Calculated properties

With PBE, we obtain for SbNbO4 (P-4m2) a volume of 12.5 Å³ per atom. In experiments on SbNbO4 (Pna21), the volume is 13.47 Å³/atom (diffraction).
With PBEsol, we obtain for PbGe3Se4 (Cm) a volume of 23.6 Å³ per atom.
With PBEsol, we obtain for MgNb3 (Pm-3n) (+1% (001) biaxial strain) a volume of 17.9 Å³ per atom.
Calculations on boron nitride (BN) (F-43m) with r²SCAN yield a volume of 5.9 Å³ per atom. Experiment gives it a volume of 5.91 Å³/atom (diffraction).